## Ag₂In₂SeS₃ (C2, no. 5)
DD-r²SCANH with spin-orbit coupling results
calculated bandgap: 1.57 eV

## PbHg₂O₄ (Pbam, no. 55)
hybrid DFT (HSE06) results
calculated bandgap: 0.31 eV

## Mn₄Sb₂O₉ (P-3c1, no. 165)
hybrid DFT (HSE06) results
calculated bandgap: 2.24 eV

## Cd₂ZnSe₃ (Imm2, no. 44)
DFT (r2SCAN) results
calculated bandgap: 1.18 eV
lab value: Cd2ZnSe3 (alloy, P63mc): band gap = 1.99 eV (295 K, photoluminescence)

## stannite-type CuZn₂InSe₄
DD-RSH-CAM with spin-orbit coupling results
calculated bandgap: 1.89 eV

## RbLiMoO₄ (Cc, no. 9)
hybrid DFT (HSE06) results
calculated bandgap: 6.16 eV

## BaMgTe₂O₇ (Ama2, no. 40)
hybrid DFT (HSE06) results
calculated bandgap: 3.93 eV

## Cu₂SO₄ (Fddd, no. 70)
DD-r²SCANH with spin-orbit coupling results
calculated bandgap: 4.10 eV

## Pb₂B₂O₅ (P1, no. 1)
hybrid DFT (HSE06) results
calculated bandgap: 3.84 eV

## Cd₂TeSe (P-4m2, no. 115)
r²SCAN+rVV10 results
calculated bandgap: 0.92 eV

## ScGaN2 (Pna21)
DFT (r2SCAN) results
calculated bandgap: 3.64 eV

## Ho(SH)S (P21/m)
hybrid DFT (HSE06) results
remark: 4f levels left out
calculated bandgap: 2.97 eV

## PtSiSb (Pbca, no. 61)
HSE06+D3 results
calculated bandgap: 0.43 eV

## CaNiIn₂ (Cmcm, no. 63)
DFT (r2SCAN) results
calculated bandgap: 0.00 eV

## ZrTi3 (P6/mmm)
DFT (r2SCAN) results
calculated bandgap: 0.00 eV
lab value: Ti0.75Zr0.25 (alloy, α (hcp), P63/mmc): band gap = 0 eV (a metal, no gap)

## Na₃AgSn₂O₆ (C2/m, no. 12)
r²SCANh results
calculated bandgap: 2.25 eV

## La₂SeF₄ (R-3m, no. 166)
HSE06+D3 results
calculated bandgap: 4.32 eV

## Ca2YNbO6 (P21/c)
hybrid DFT (HSE06) results
calculated bandgap: 5.04 eV

## Tl₃AsS₃ (R3m, no. 160)
DD-r²SCANH with spin-orbit coupling results
calculated bandgap: 1.62 eV

## cuprite (Cu₂O)
r²SCAN+rVV10 results
calculated bandgap: 0.81 eV
lab value: band gap = 2.0 eV (0 K)

## LiMnCl₃ (C2/m, no. 12)
hybrid DFT (HSE06) results
calculated bandgap: 5.30 eV

## Rb₂PuSe₃ (C2/m, no. 12)
r²SCAN+rVV10 results
calculated bandgap: 0.53 eV

## CuGaTeSe (I2₁2₁2₁, no. 24)
hybrid DFT (HSE06) results
calculated bandgap: 1.18 eV
lab value: CuGaTeSe (I-42d): band gap = 1.5 eV (film, optical transmittance and reflectance)

## Tl₂CeAg₂S₄ (C2/m, no. 12)
hybrid DFT (HSE06) results
calculated bandgap: 1.63 eV

## NiGeF6 (R-3)
r²SCAN+U results
calculated bandgap: 5.28 eV

## Hg₃BeS₄ (I-42m, no. 121)
hybrid DFT (HSE06) results
calculated bandgap: 1.41 eV

## Sc2Ge2O7 (P-1)
hybrid DFT (HSE06) results
calculated bandgap: 5.31 eV

## Mg₂CdTe₃ (Cc, no. 9)
hybrid DFT (HSE06) results
calculated bandgap: 2.65 eV

## CaCdSeS (P3m1, no. 156)
hybrid DFT (HSE06) results
calculated bandgap: 1.68 eV

## YInN₂ (Pnma, no. 62)
hybrid DFT (HSE06) results
calculated bandgap: 1.73 eV

## Sc₃IrAg₂ (P-3m1, no. 164)
DFT (r2SCAN) results
calculated bandgap: 0.00 eV

## LuCuS₂ (P6₃/mmc, no. 194)
hybrid DFT (HSE06) results
calculated bandgap: 2.84 eV